Computed values

Zn5NiO6 in C2/m, +1.5% shear strain between [100] and [010]
functional: M08-HX
theoretical band gap: 6.78 eV

wolframite-type MgWO4, +1% (001) biaxial strain
functional: HSE
lattice parameter a: 4.738 Å
cell length b: 5.742 Å
cell parameter along the c axis: 4.886 Å
mass per unit volume: 6.801 g/cm³
average nearest-neighbor distance: 1.868 Å
min. O–1NN distance: 1.784 Å
expt.: MgWO4 (P2/c): a = 4.689, b = 5.675, c = 4.929 Å (on the paper's own axes); unstrained MgWO4 (monoclinic, P2/c): density 6.8 g/cm³

SrCa2LaRh in P4/mmm, No. 123
functional: GGA-PBEsol
B0: 31 GPa

rock-salt MgS in Fm-3m
functional: HSE
theoretical minimum direct band gap: 4.863 eV

Ga4NP2Sb in P3m1, No. 156, uniaxially strained by -2% along [1-100]
functional: vdW-DF2
theoretical band gap: 0.00 eV

Mo3W5 in Cmmm, No. 65
functional: HISS
mean atomic volume: 15.6 Å^3/atom

Ag5Al3 in Cmmm
functional: GGA-PBEsol
mean atomic volume: 16.0 Å^3/atom

RuNiCuAl2 in I4mm, No. 107
functional: GGA-PBEsol
ΔHf: -0.48 eV per atom

MgHg2Zn3S6 in P3m1, No. 156, pressurized to 2 GPa
functional: r²SCAN
remark: without LO-TO splitting
highest phonon wavenumber at q = 0 (without LO–TO splitting): 403 cm-1

Sn3O4 in Pbam, on the lattice of Pb3O4
functional: r²SCAN
theoretical band gap: 1.05 eV
expt.: unstrained Sn3O4 (phase not stated): optical gap 2.73 eV (microwave-hydrothermal flower-like microspheres)

Bi2WO6 in Aea2, No. 41, pressurized to 2 GPa
functional: GGA-PBEsol
lowest zone-center optical phonon frequency (negative if imaginary): -70.87 cm-1
one-third of the trace of the high-frequency dielectric tensor: 6.518
n∞ (orientational average): 2.553

AgMnO2 in C2/m, No. 12, +1% (100) biaxial strain
functional: PBEsol+DMFT
remark: not the ground state
largest paramagnetic-state d-shell local moment at long times: 3.901 μB
largest instantaneous d-shell magnetic moment: 3.978 μB

ScAlPAs in R3m, +0.5% biaxial strain in the (11-20) plane
functional: r²SCAN
mean atomic volume: 24.6 Å^3/atom

Hg2CdSTe2 in Cm, No. 8
functional: HISS+SOC
theoretical band gap: 0.50 eV

In3Ga2P3As2 in Imm2, No. 44, -1% (001) biaxial strain
functional: r²SCAN
theoretical minimum direct band gap: 0.823 eV

CaLa2Ga3 in P4/mmm, No. 123
functional: HSE
ΔHf: -0.55 eV per atom

ZrSn2S4Se2 in P3m1, No. 156, uniaxially strained by -3% along [11-20]
functional: HSE06+D3(BJ)
mean atomic volume: 22.1 Å^3/atom

HgZn3SeTe3 in R3m
functional: Stillinger-Weber (force field)
elastic stiffness constant C44: 20.50 GPa
Poisson's ratio (Voigt–Reuss–Hill average): 0.335
polycrystalline longitudinal elastic wave velocity vl: 3.574 km s⁻¹
isotropic aggregate VS: 1.782 km s⁻¹
Debye temperature derived from elastic moduli: 195.9 K

HfMoZrCN2 in Cmcm
functional: r²SCAN
remark: doubtful: the cell and its end members may not have kept one structure
ΔE_mix vs. I4/mmm Hf2ZrCN2 and I4/mmm Mo2ZrCN2: -8.034 meV/atom

GeSiO4 in Cmmm, No. 65
functional: GGA-PBEsol
mean atomic volume: 8.7 Å^3/atom

Zr2SSeTe2 in Pm, No. 6
functional: rVV10
theoretical band gap: 0.00 eV

AgIn2PSe2 in I-4m2, No. 119, -1% (001) biaxial strain
functional: PET-MAD-S 1.6 (machine-learned potential)
mean atomic volume: 27.0 Å^3/atom

Al2O3 in R3m, No. 160, (0001) biaxial strain, ε∥ = +3%, ε⊥ = 0
functional: r²SCAN
theoretical band gap: 4.43 eV
expt.: unstrained Al2O3 (α (sapphire), R-3c): band gap 8.8 eV

ZnAl2HfO6 in R3, No. 146
functional: GGA-PBEsol
ΔHf: -2.82 eV per atom